{"formula": "InBiV2O8", "sg": "I-4m2", "xc": "PBEsol", "mean atomic volume [Å³ per atom]": 13.2}
{"formula": "Rb2LiIrI6", "sg": "P-3m1", "xc": "PBEsol", "remark": "without LO-TO splitting", "maximum zone-center phonon frequency (no LO-TO splitting) [cm-1]": 239}
{"formula": "TiTa2Nb3", "sg": "P4/mmm", "xc": "OFR2", "mean atomic volume [Å³ per atom]": 17.5}
{"formula": "AgTlGeF6", "sg": "P312", "xc": "SevenNet-0 (machine-learned potential)", "G_H [GPa]": 4.61, "aggregate Young's modulus Y (VRH) [GPa]": 12.88, "elastic stiffness constant C11 [GPa]": 39.00, "elastic stiffness constant C12 [GPa]": 32.47, "elastic stiffness constant C13 [GPa]": 12.33, "elastic stiffness constant C33 [GPa]": 20.09}
{"formula": "SrCu2SiS4", "sg": "I-42m", "xc": "AK13", "calculated band gap E_g [eV]": 2.21, "experimental value": "SrCu2SiS4 (P3121): band gap = 3.04 eV (powder, 295 K, diffuse reflectance)"}
{"formula": "zirconium monogermanide (ZrGe)", "sg": "Cmcm", "xc": "HSE06", "near-Fermi-level density of states (DOS, window half-width ≈ 0.2 eV) [states/eV per atom]": 0.273, "Fermi-surface average of v_F [10⁵ m/s]": 5.046}
{"formula": "AgZn2GaTe4", "sg": "I-42m", "xc": "PBEsol", "formation enthalpy [eV per atom]": -0.31}
{"formula": "YTeF", "sg": "Cmcm", "xc": "HSE06", "K_0 [GPa]": 47}
{"formula": "SrCdS2O8", "sg": "R-3", "xc": "RS-DDH", "calculated band gap E_g [eV]": 8.25}
{"formula": "NaGe2H3O5", "sg": "P1", "xc": "r2SCAN", "remark": "doubtful", "harmonic average of the effective mass of holes over crystal directions [m₀]": 2.409}
{"formula": "LiNiBr4", "sg": "I-4", "xc": "HSE06", "largest on-site spin moment [Bohr magnetons]": 1.822}
{"formula": "SbAsTeSe2", "sg": "Cm", "xc": "r2SCAN+rVV10", "mean atomic volume [Å³ per atom]": 27.9}
{"formula": "alpha-tin(II) sulfide", "case": "-2.25% isotropic strain within the (001) plane", "xc": "r2SCAN", "elastic strain energy [meV/atom]": 3.304, "mean in-plane stress (negative in compression) [GPa]": -0.946}
{"formula": "Ca3GaO", "sg": "Pm-3m", "case": "+1.6% biaxial strain in the (001) plane, other dimensions held", "xc": "r2SCAN+rVV10", "near-Fermi-level density of states (DOS, window half-width ≈ 0.2 eV) [states/eV per atom]": 0.646, "elastic strain energy [meV/atom]": 3.827, "mean in-plane stress (negative in compression) [GPa]": 1.913}
{"formula": "MgZn6Se5Te2", "sg": "R3m", "xc": "r2SCAN", "unit-cell edge length a [angstrom]": 4.121, "length of lattice vector c [angstrom]": 71.12, "ρ [g/cc]": 5.080, "average distance from each atom to its closest neighbor [angstrom]": 2.498}
{"formula": "Au2HgGeTe4", "sg": "I-42m", "xc": "SevenNet-0 (machine-learned potential)", "mean atomic volume [Å³ per atom]": 32.9}
{"formula": "Cr3N2", "sg": "R-3m", "case": "uniaxial strain ε = -1.6% along [1-100]", "xc": "r2SCAN+rVV10", "near-Fermi-level density of states (DOS, window half-width ≈ 0.2 eV) [states/eV per atom]": 0.682, "elastic strain energy [meV/atom]": 3.572, "stress along the uniaxial loading direction (positive for tension) [GPa]": -8.451}
{"formula": "WSSe", "sg": "P-6m2", "xc": "LDA", "lowest zone-centre optic mode frequency (negative when imaginary) [cm-1]": 26.98}
{"formula": "SiBiTe3", "sg": "R-3", "xc": "r2SCAN+D3(BJ)-ATM", "electron band mass [m₀]": 0.15}
{"formula": "Li2NaInCl6", "sg": "R3", "xc": "r2SCAN+D3(BJ)", "mean atomic volume [Å³ per atom]": 21.5}
{"formula": "Ga4SiO4", "sg": "I-4", "xc": "r2SCAN", "formation enthalpy [eV per atom]": -1.33}
{"formula": "SmYO2Br2", "sg": "Imma", "case": "-1% isotropic strain within the (001) plane", "xc": "rVV10", "magnetization M [μB per atom]": 0.83}
{"formula": "Li2RuIn", "sg": "F-43m", "xc": "AM05", "calculated band gap E_g [eV]": 0.00}
{"formula": "Cu2ZnBr4", "sg": "P-42m", "xc": "r2SCAN", "lowest zone-centre optic mode frequency (negative when imaginary) [cm-1]": 45.26}